C5H7N3 (P212121): theory against experiment

Volume. Experiment gives 8.60 Å³/atom (120 K, diffraction). Calculations give 8.21 Å³/atom with r2SCAN+rVV10.